Computed values

Crystal  Space group  Method  Volume [Å^3/atom]  observed
SrCu(SeO4)2  P-1, No. 2  r2SCAN+U  12.9  -
Zn11In  I4_1/amd, No. 141  DFT-r2SCAN  15.8  -
Y4CuPSe2  P2/m  DFT-r2SCAN  23.5  -
Ti5NbRu6  Immm, No. 71  DFT-r2SCAN  14.6  -
La2MoN3  Immm, No. 71  DFT-r2SCAN  15.8  -
Rb4CoBr6  Cc, No. 9  r2SCAN+U+rVV10  36.9  -
MnRhAu2  P4/mmm  DFT-r2SCAN  15.8  -
Li2GaAlO4  Pmn2_1, No. 31  DFT-r2SCAN  10.3  -
CsFeScSe3  Cmcm  r2SCAN+rVV10  27.3  -
Ba5WN5  C2/m, No. 12  r2SCAN+rVV10  25.9  -
CaTeO4  I41/a  DFT-r2SCAN  13.2  CaTeO4 (Pna21): volume = 16.87 Å³/atom (293 K, diffraction)
Zn3Ga2Al3  Cmcm, No. 63  DFT-r2SCAN  16.8  -